PBEsol0 gives LiTlZrF$_{6}$ (#149) (-1.5% (0001) biaxial strain) a calculated minimum vertical band gap of 7.585 eV.
DD-PBE0+SOC gives Rb$_{4}$BeAs$_{2}$ (#166) a calculated minimum vertical band gap of 1.975 eV.
DD-RSH-CAM gives Sr$_{2}$ScBiO$_{6}$ (#148) a calculated minimum vertical band gap of 5.089 eV.
HSE06 gives CsRbTl$_{2}$Hg$_{2}$S$_{4}$ (#3) (-0.5% (001) biaxial strain) a calculated minimum vertical band gap of 2.232 eV.
Experimentally, unstrained PbSe (rocksalt, Fm-3m) has a smallest direct gap of 0.29 eV (300 K, direct). LC-ωPBE predicts that rocksalt lead monoselenide (#225) (+2.25% [110]/[001] shear strain) has a calculated minimum vertical band gap of 4.264 eV.
TASK gives BaSrAl$_{4}$S$_{4}$Se$_{4}$ (#21) a calculated minimum vertical band gap of 5.258 eV.
vdW-DF-cx gives SnPtS$_{2}$Se$_{2}$ (#156) a calculated minimum vertical band gap of 1.114 eV.
HSE06 predicts that Sr2AgAs (R-3m) (on the lattice of Sr2AgP) has a calculated minimum vertical band gap of 0.875 eV.
LDA predicts that CaAgSeCl (R-3m) (-1.5% biaxial strain in the (0001) plane) has a calculated minimum vertical band gap of 1.384 eV.
r2SCAN predicts that GeInF$_{5}$ (#15) (lattice fixed to that of GeBiF$_{5}$) has a calculated minimum vertical band gap of 3.745 eV.
As measured, unstrained LiO (P63/mmc) has an optical gap of 3.0 eV (powder, 295 K, UV/Vis diffuse reflectance). BEEF-vdW gives hexagonal dilithium peroxide (-1% (11$\bar{2}$0) biaxial strain) a calculated minimum vertical band gap of 2.179 eV.
r2SCAN gives potassium tellurate(IV) (#9) a calculated minimum vertical band gap of 3.910 eV.
r2SCAN predicts that antiperovskite Ca$_{3}$SnO (#221) ([111] axis strained uniaxially by -3%) (remark: doubtful: the gap is so narrow that the bands may be crossed or inverted) has a calculated minimum vertical band gap of 0.073 eV.
rVV10 gives ZrSn$_{2}$S$_{5}$Se (#156) a calculated minimum vertical band gap of 1.066 eV.
HSEsol gives Sr$_{4}$GeSe$_{5}$ (#79) (lattice fixed to that of Ca$_{4}$GeSe$_{5}$) a calculated minimum vertical band gap of 2.683 eV.
DD-r2SCANH gives GaAl$_{2}$P$_{3}$ (#119) (+1% (001) biaxial strain) a calculated minimum vertical band gap of 2.582 eV.
SCAN+rVV10 gives Zn$_{2}$PN$_{3}$ (#36) (+1% (010) biaxial strain) a calculated minimum vertical band gap of 3.722 eV.
evGW@r2SCAN gives Mg$_{2}$CuInSe$_{4}$ (#121) a calculated minimum vertical band gap of 1.754 eV.
PBE0 gives BaAl2Te2Se2 (Pnc2) a calculated minimum vertical band gap of 3.821 eV.
TPSSh gives zinc aluminate spinel ([110] axis strained uniaxially by -1.5%) a calculated minimum vertical band gap of 5.187 eV.
DD-r2SCANH gives alpha-anhydrous cadmium sulfate a calculated minimum vertical band gap of 7.581 eV.
HSE06 gives Ga4PSb3 (R3m) (on the lattice of Ga4PAs3) (remark: doubtful) a calculated minimum vertical band gap of 0.203 eV.
PBE0 predicts that Sc3In2Al2N7 (R-3m) (-1% biaxial strain in the (0001) plane) has a calculated minimum vertical band gap of 2.965 eV, an E$_{strained}$ − E$_{unstrained}$ of 3.649 meV/atom and a half-trace of the in-plane stress tensor (compression negative) of -5.526 GPa.
HSE06 gives CdZn$_{3}$SiO$_{6}$ (#160) a calculated minimum vertical band gap of 1.922 eV and a harmonic average of the effective mass of holes over crystal directions of 0.983 mₑ.
GW (G0W0 from HSE06) predicts that Cu$_{2}$MgGeS$_{2}$Te$_{2}$ (#42) has a calculated minimum vertical band gap of 1.198 eV.
DD-PBE0 gives Ga2AlP2As (Cm) (-0.8% uniaxial strain along [100]) a calculated minimum vertical band gap of 2.099 eV.
Experiment gives Cs2PtCl6 (Fm-3m) at ambient pressure an optical gap of 2.16 eV (powder). HSE06@PBE predicts that vacancy-ordered double perovskite cesium hexachloroplatinate(IV) (1 GPa) has a calculated minimum vertical band gap of 3.252 eV.
As measured, YN (Fm-3m) has a smallest direct gap of 1.45 eV (powder, optical absorption edge). HISS predicts that rocksalt yttrium(III) nitride has a calculated minimum vertical band gap of 2.100 eV.
rev-vdW-DF2 gives Ca$_{3}$SeC$_{3}$ (#187) (-1% (0001) biaxial strain) a calculated minimum vertical band gap of 1.925 eV.
Experimentally, GaSe (hexagonal layered) at ambient pressure has a smallest direct gap of 2.2 eV. PBEsol+D3(BJ) gives gamma′-gallium monoselenide (#166) (2 GPa) a calculated minimum vertical band gap of 0.752 eV.
LAK predicts that CsBe$_{4}$P$_{3}$ (#123) ([100] axis strained uniaxially by +2%) has a calculated minimum vertical band gap of 1.127 eV.
PBE0-1/3+SOC gives Pt$_{2}$Ge$_{2}$TeS (#4) (10 GPa) a calculated minimum vertical band gap of 2.243 eV.